{"compound": "TlGeVCl6", "space_group": "P312", "system": "neutral O interstitial, 27-atom cell, from the pure elements", "method": "r2SCAN+rVV10", "remark": "doubtful: it includes the strain energy of another functional's geometry", "E_f [eV]": -0.05}
{"compound": "ScRuAl5", "space_group": "P4/mmm", "system": "point defect Au_Ru, 1-in-4 replacement", "method": "DFT (r2SCAN)", "average DOS within approximately ±0.4 eV of the Fermi level [states/eV per atom]": 0.306}
{"compound": "ScHf3Zr2", "space_group": "P-62m", "method": "DFT (PBEsol)", "average DOS within approximately ±0.4 eV of the Fermi level [states/eV per atom]": 0.893}
{"compound": "Ti4NbNi3Ge4", "space_group": "Pm", "system": "point defect Cu_Ni (3-fold site), 1-in-6 replacement", "method": "DFT (PBEsol)", "average DOS within approximately ±0.4 eV of the Fermi level [states/eV per atom]": 0.679}
{"compound": "Rb2TeCl6", "space_group": "I4/m", "system": "(101) face, thickness t = 17.7 Å", "method": "DFT (LDA)", "remark": "doubtful: it includes the strain energy of another functional's geometry", "surface energy γ [J m-2]": 0.16}
{"compound": "ordered Sr0.5Ca0.5Te2", "space_group": "P4/nbm", "system": "(100) face, thickness t = 3.4 Å", "method": "hybrid DFT (HSE06)", "valence band maximum below the vacuum level [eV]": 5.14}
{"compound": "AuAl", "space_group": "P-6m2", "system": "point defect In_Al, x_In = 5.56%", "method": "r2SCAN+D4", "average DOS within approximately ±0.4 eV of the Fermi level [states/eV per atom]": 0.282}
{"compound": "Pt3NiO8", "space_group": "R-3m", "system": "two-dimensional crystal, 1 ML", "method": "vdW-DF2", "me* [mₑ]": 3.76}
{"compound": "MgIrP", "space_group": "P2_1/c", "method": "DFT (LDA)", "remark": "doubtful: it includes the strain energy of another functional's geometry", "ΔHf [eV atom⁻¹]": -0.64}
{"compound": "V2MoAl", "space_group": "P4_2/mmc", "method": "rVV10", "remark": "doubtful: it includes the strain energy of another functional's geometry", "ΔHf [eV atom⁻¹]": -0.16}
{"compound": "Ca2PF", "space_group": "Pmmn", "system": "(010) face, thickness t = 8.5 Å", "method": "HSE12s", "CBM depth below vacuum [eV]": 1.65}
{"compound": "HfTiVSe6", "system": "neutral point defect Vac_Se (next to 2 Ti and 1 V) in a sheet, supercell size: 27 atoms", "method": "DFT (PBEsol)", "work function φ [eV]": 5.12}
{"compound": "Ti2IrNiCu2Al2", "space_group": "P-4m2", "system": "neutral point defect Ni_Cu (site 2 of 2), 32-site supercell, all Δμ = 0 relative to the elemental phases", "method": "DFT (PBEsol)", "E_f [eV]": -0.49}
{"compound": "Ca3CuIn3Si2", "space_group": "P-62m", "system": "(10-10) face, thickness t = 18.7 Å", "method": "r2SCAN+D3(BJ)", "average DOS within approximately ±0.2 eV of the Fermi level [states/eV per atom]": 0.292}
{"compound": "Ca3Mg3In8", "space_group": "C2/m", "system": "neutral Mg vacancy (next to 4 In and 4 Mg), 28-atom cell, from the pure elements", "method": "hybrid DFT (HSE06)", "remark": "doubtful: it includes the strain energy of another functional's geometry", "E_f [eV]": 0.71}
{"compound": "H4Pb2CuO4Cl2", "space_group": "P4mm", "system": "point defect Br_Cl (1-fold site), 1-in-4 replacement", "method": "DFT (r2SCAN)", "total magnetization of the cell [Bohr magnetons]": 1.999, "largest atomic spin magnetic moment [Bohr magnetons]": 0.670}
{"compound": "ZrGa2Al3", "space_group": "C2/c", "system": "(001) surface, 7.8 Å film", "method": "hybrid DFT (HSE06)", "calculated energy band gap [eV]": 0.00}
{"compound": "CdZn2STe2", "space_group": "C222", "system": "point defect Bi_Te, x_Bi = 25%", "method": "hybrid DFT (HSE06)", "calculated HOMO-LUMO energy gap ΔEHL [eV]": 0.000}
{"compound": "PtGaGe", "space_group": "F-43m", "system": "(110) face, thickness t = 8.4 Å", "method": "DFT (r2SCAN)", "mean nearest-neighbour distance [angstrom]": 2.541, "geometric slab thickness excluding atomic radii [angstrom]": 6.533, "shortest interatomic distance d_min [angstrom]": 2.497}
{"compound": "KFeSe2", "space_group": "C2/c", "method": "DFT (LDA)", "largest atomic spin magnetic moment [Bohr magnetons]": 3.151, "observed": "ordered moment = 3 μB (for Fe, give or take 0.2)"}
{"compound": "C15 NbCr2", "space_group": "Fd-3m", "system": "point defect Re_Cr, 1-in-16 replacement", "method": "DFT (r2SCAN)", "substitutional energy [eV]": -0.60}
{"compound": "Sr2SbBr", "system": "(001) thin film, parent-cubic {100} orientation, thickness of about 10 Å, with replacement of the outermost antimony by phosphorus", "method": "hybrid DFT (HSE06)", "calculated smallest direct gap [eV]": 1.725}
{"compound": "Sc4Ag2CuAl", "space_group": "R-3m", "system": "Zn substituting for Ag, 1 in 8", "method": "DFT (r2SCAN)", "lattice constant a [angstrom]": 4.758, "c [angstrom]": 23.29, "avg. dopant–NN distance (14 neighbors) [angstrom]": 3.072, "ΔV_atom/V_atom [%]": -0.584}
{"compound": "AgAsO3", "space_group": "C2/m", "system": "(110) face, thickness t = 16.3 Å", "method": "DFT (LDA)", "valence band maximum below the vacuum level [eV]": 6.57}